DFT results

With PBE, we obtain for N substituting for O (NO) (site 3 of 3) in RuIr3O8 [C2/m, no. 12] (12.5% N) a density of states within about 0.4 eV of the Fermi level of 0.450 states/eV per atom.
With HSE06, we obtain for a neutral Ti-site vacancy (VTi) (site 2 of 3) in TiSiO4 [P2, no. 3] (36-atom cell) a computed widest gap near the Fermi level of 1.367 eV, a computed gap between filled and empty levels of 0.783 eV, a net spin moment of the cell of 2 μB and a largest spin moment on one atom of 0.408 μB.
With LDA, we obtain for the (0001) surface of β-Si3N4 [P63/m] (7.2 Å film) a mean distance to the nearest neighbour of 1.673 Å, a distance between the film's outermost nuclei of 6.354 Å and a shortest distance between two atoms of 1.602 Å.
With PBEsol, we obtain for C substituting for N (site 3 of 4) in In3AlN4 [P3m1] (6.25% C) a lattice constant a of 3.420 Å, a lattice constant c of 11.27 Å, a mean distance from the doped site to its 4 nearest neighbours of 2.142 Å and a change in volume per atom of 0.378 %.
Calculations on PtSeTe [P3m1] with PET-OMat-S (machine-learned potential) yield a volume of 24 Å³ per atom.
With PET-OMat-S (machine-learned potential), we obtain for Ge substituting for In (GeIn) in 3R-CuInO2 (1 in 7) a substitution energy of 0.9 eV.
With MACE-MPA-0 (machine-learned potential), we obtain for YInSc2AlGaN6 [C2, no. 5] a volume of 12 Å³ per atom.
Calculations on the (11-20) surface of InB3P2Sb2 [R3m] (7.4 Å film) with r2SCAN yield an ionization potential of 5.1 eV.
Calculations on K2La2ZrSn3O12 [I4mm] with SevenNet-0 (machine-learned potential) (remark: doubtful: the cell and its end members may not have kept one structure) yield an energy of mixing from KLaSn2O6 and KLaZr2O6 in the P4/mmm structure of -14.81 meV/atom.
With r2SCAN, we obtain for a SnSiO4(100) slab [P-42_1m, no. 113] (6.8 Å film) an ionization potential of 8.0 eV.
With r2SCAN, we obtain for the (11-20) surface of InBPAs [P3m1] (7.4 Å film) an ionization potential of 5.0 eV.
With PET-OMAD-S+D3(BJ) (machine-learned potential), we obtain for Sb substituting for Ge (SbGe) (site 3 of 3) in Ge3SiO8 [Pmmm, no. 47] (1 in 12) a substitution energy of 2.5 eV.
With PBE, we obtain for the (100) surface of MoGe2 [Pnma] (9.5 Å film) a work function of 4.6 eV.
In experiments on the (110) surface of InSb (F-43m), the electron affinity is 4.59 eV (single crystal, (110) face, photoelectric threshold minus gap). Calculations on a zinc-blende InSb(110) slab (13.7 Å film) with LDA yield an electron affinity of 4.2 eV.
Calculations on a neutral Ga-site vacancy (VGa) (site 3 of 4) in Ga4AlAs5 [R3m, no. 160] (30-atom cell) with B3LYP (remark: doubtful) yield a net spin moment of the cell of 0.000 μB and a largest spin moment on one atom of 0.000 μB.
With PBEsol, we obtain for a K4ZnP2(11-20) slab [R-3m, no. 166] (8.4 Å film) a computed band gap of 0.4 eV.
With LDA, we obtain for a HfZrO4(010) slab [Pc, no. 7] (5.0 Å film) a computed band gap of 3.3 eV.
As measured, Cu (Fm-3m) has a mean surface energy of 1.72 J/m² (at melting point). Calculations on the (001) surface of Cu [Fm-3m] (8.9 Å film) with MEAM (force field) yield a surface energy of 1.4 J/m².
Experimentally, Mo2C (Pbcn) has a = 4.737, b = 6.032, c = 5.202 Å (powder XRD, on the paper's own axes) and a density of 8.9 g/cm³ (α). With PBEsol, we obtain for orthorhombic Mo2C a lattice constant a of 4.703 Å, a lattice constant b of 6.007 Å, a lattice constant c of 5.174 Å, a density of 9.266 g/cm³, a mean distance to the nearest neighbour of 2.081 Å and a shortest distance between two atoms of 2.081 Å.
Calculations on AuCu2Sn [Ama2, no. 40] with SevenNet-l3i5 (machine-learned potential) (remark: doubtful: it relaxed to a cell whose proportions differ from the given one's by over 8%) yield a lowest optical phonon at the zone centre (negative if imaginary) of 15.71 cm⁻¹.
With PBE+D3(BJ), we obtain for the (11-20) surface of La2GaAlO6 [R-3] (10.8 Å film) an electron affinity of 2.8 eV.
Calculations on a (110) film of LuAuSn (about 7 Å thick, with Li for the outermost Au) with PBE yield a work function of 3.0 eV.
Calculations on a sheet of WMo2S4TeSe with HSE06 (remark: doubtful) yield an electron affinity of 3.4 eV.
With rev-vdW-DF2, we obtain for a neutral Os-on-As antisite in LaOs4As12 [Im-3] (34-atom cell, from the pure elements) (remark: doubtful: it includes the strain energy of another functional's geometry) a formation energy of 2.5 eV.
Calculations on As substituting for Te (AsTe) (next to 3 W) in WMoS2Te2 [P3m1, no. 156] (1 in 8) with PW91 (remark: doubtful: it includes the strain energy of another functional's geometry) yield a substitution energy of 0.3 eV.
Calculations on a CeRuPO(100) slab [P4/nmm, no. 129] (4.0 Å film) with PBE (remark: doubtful) yield a density of states within about 0.2 eV of the Fermi level of 1.325 states/eV per atom.
With LDA, we obtain for a Ta2NbC3(001) slab [Immm, no. 71] (4.8 Å film) a computed band gap of 0.0 eV.
Calculations on a sheet of CdI2-type SnSe2 (3 layers) with PBE+D3(BJ) yield a cleavage energy of 0.4 J/m².
As measured, Co3Se4 (C2/m) has a volume of 16.29 Å³/atom (diffraction). With MACE-MPA-0 (machine-learned potential), we obtain for Co3Se4 [C2/m, no. 12] a volume of 16 Å³ per atom.
With PBE, we obtain for a sheet of CdFeCl4 [C2/m, no. 12] (2 layers) a density of states within about 0.2 eV of the Fermi level of 0.638 states/eV per atom, a spin polarisation near the Fermi level of -100 % and a largest spin moment on one atom of 3.418 μB.
With PET-OMAD-S+D3(BJ) (machine-learned potential), we obtain for La2GeBr2 [R-3m, no. 166] a volume of 30 Å³ per atom.
With PBE0@PBE, we obtain for a rutile GeO2(100) slab (11.1 Å film) an electron affinity of 5.5 eV.